Simulation summary

an optimally tuned hybrid with spin-orbit coupling gives AgAlO2 (space group #69) a calculated E_gap of 2.8 eV. In experiments on AgAlO2 (β, cristobalite type), the band gap is 2.95 eV.
r2SCAN predicts that alpha-B2O3 (space group #152) has an average volume per atom of 9 A^3/atom. As measured, B2O3 (P3121) has a volume of 9.05 Å³/atom (diffraction).
HSE06 gives Al2O4V (space group #122) a calculated min. direct gap of 2.45 eV, a crystallographic density Dx of 4.20 g/cc and an E_compound − E_competing phases of 17 meV per atom.
r2SCAN gives Ba2NiRuTe6 (space group #11) a crystallographic density Dx of 6.53 g/cc, an E_compound − E_competing phases of 211 meV per atom, an atomisation energy per atom of 3.69 eV/atom and a DOS at the Fermi level of 0.36 per eV per atom.
r²SCAN+rVV10 gives AuMnNbS4 (space group #164) (remark: the magnetic order is undecided) a total magnetic moment per atom of 0.5 μB/atom.
r2SCAN gives Co2N3ScSr2 (space group #12) a crystallographic density Dx of 4.94 g/cc, an atomisation energy per atom of 4.86 eV/atom and a DOS at the Fermi level of 0.112 per eV per atom.
r2SCAN predicts that CoHPd2Tl (space group #123) (spin polarisation off) has an average volume per atom of 13 A^3/atom.
r²SCAN+rVV10 gives CoMn3Sb5 (space group #12) a crystallographic density Dx of 7.42 g/cc, an E_compound − E_competing phases of 98 meV per atom, an atomisation energy per atom of 3.37 eV/atom and a DOS at the Fermi level of 0.39 per eV per atom.
r2SCAN gives Al2Co2Ge2Mn2Sr (space group #107) an energy of the lowest non-altermagnetic order relative to the lowest altermagnetic order of -3.8 meV per magnetic atom.
r2SCAN predicts that O4ScTc (space group #109) has a total magnetic moment per atom of 0.3 μB/atom.
r2SCAN gives Fe4CoB3 (space group Fmm2) a total magnetic moment per atom of 1.3 μB/atom.
r²SCAN+U predicts that Mn7SiO12 (space group I41/acd) has a maximum magnetic moment on an individual atom of 4.21 Bohr magnetons, a saturation magnetic polarisation Js of 1.61 T and an energetic preference for ferromagnetism over the lowest-lying alternative ordering of 17 meV per magnetic atom.
r2SCAN predicts that SrMn3HfN5 (space group Cmcm) has an average volume per atom of 12 A^3/atom.
r2SCAN gives In2S3 (space group #148) a total magnetic moment per atom of 0.0 μB/atom.
r2SCAN gives MoCu3 (space group P-1) (no spin) a heat of formation of 0.1 eV/atom.
r²SCAN+rVV10 gives Pb2SSe2SnSrTe (space group #47) a calculated E_gap of 0.0 eV.
r2SCAN gives Ba4CoFeN4 (space group #2) a heat of formation of -0.6 eV/atom.
r²SCAN+rVV10 gives the (0001) surface of PdO2 (space group P-3m1) an ionization energy of 7.7 eV.
r²SCAN+U gives Ca3Cs23F48GdNi4 (space group #8) a crystallographic density Dx of 4.35 g/cc and an E_compound − E_competing phases of 29 meV per atom.
r²SCAN+rVV10 predicts that stishovite (O2Si) (space group #136) has a bulk modulus of 317 GPa. Measurements on it find a bulk modulus of 288 GPa (stishovite, isothermal, static compression).
HSE06 gives Fe5O15Ta3 (space group #15) a calculated E_gap of 3.3 eV.
HSE06 gives YCu2O4 (space group C2/c) a calculated min. direct gap of 2.16 eV, a crystallographic density Dx of 6.13 g/cc and an E_compound − E_competing phases of 6 meV per atom.
r²SCAN+U gives Cu3O6Sc (space group #65) (remark: not an altermagnet) a transport spin polarization for the optimal current direction of 0.00 %, a maximum altermagnetic spin splitting of 0.00 eV and an average altermagnetic (AM) splitting of opposite-spin bands of 0.000 eV.
r2SCAN gives the (01-12) face of Co3Pd9ScTi3 (space group #166) a surface energy γ of 1.8 J m⁻².